DFT results

In6NP5 [#156], Si on the N site, 1/4 substitution / r²SCANh (remark: doubtful) / calculated widest gap in the density of states around EF 0.268 eV / calculated ε(lowest unoccupied) − ε(highest occupied) 0.268 eV / total spin magnetic moment of the cell 1 Bohr magnetons
ZnBa2AsSb [#11] / DFT-HSE06 / calculated widest gap in the density of states around EF 0.952 eV / calculated ε(lowest unoccupied) − ε(highest occupied) 0.952 eV
HMnOCl [#36], Zn on the Mn site, 1/8 substitution / DFT-PBEsol / calculated widest gap in the density of states around EF 1.849 eV / calculated ε(lowest unoccupied) − ε(highest occupied) 1.849 eV
SnAt2, In substituting for Sn in a sheet, 1 in 12 / HISS (remark: doubtful) / calculated widest gap in the density of states around EF 0.794 eV
Y3SbO7 [#63], Ir on the Sb site, 1/4 substitution / DD-PBE0 (remark: doubtful) / calculated widest gap in the density of states around EF 2.625 eV
LiNbO2 [P63/mmc], Ga substituting for Nb, 1 in 8 / RS-DDH (remark: doubtful) / calculated widest gap in the density of states around EF 0.586 eV
Ga3In4P7 [#160] / DFT (LDA) / calculated widest gap in the density of states around EF 0.550 eV / calculated ε(lowest unoccupied) − ε(highest occupied) 0.550 eV
kyanite (Al2SiO5), Mn on the Al site (site 4 of 4), 1/8 substitution / DFT-PBEsol (remark: doubtful) / calculated widest gap in the density of states around EF 1.373 eV; vs lab value: undoped Al2SiO5 (kyanite, P-1): band gap = 9.4 eV (300 K, normal-incidence specular reflectance)
CrFrSe2 [#160] / DFT-HSE06 / calculated widest gap in the density of states around EF 1.632 eV / calculated ε(lowest unoccupied) − ε(highest occupied) 1.632 eV / largest atomic spin magnetic moment 3.271 Bohr magnetons
copper(II) orthovanadate (Cu3V2O8) [#2], Ge on the vanadium site, 1/4 substitution / DFT-HSE06 / calculated widest gap in the density of states around EF 1.893 eV / calculated ε(lowest unoccupied) − ε(highest occupied) 1.893 eV / largest atomic spin magnetic moment 0.769 Bohr magnetons; vs lab value: undoped Cu3V2O8 (P-1): band gap = 2.18 eV (powder, diffuse reflectance)
SnGe3Si [#8] / r²SCAN+rVV10 / calculated widest gap in the density of states around EF 0.335 eV / calculated ε(lowest unoccupied) − ε(highest occupied) 0.335 eV
TlAgNa2F6 [#146], neutral antisite Tl on the Ag sublattice, simulation box of 40 atoms / SOGGA (remark: doubtful) / calculated widest gap in the density of states around EF 1.778 eV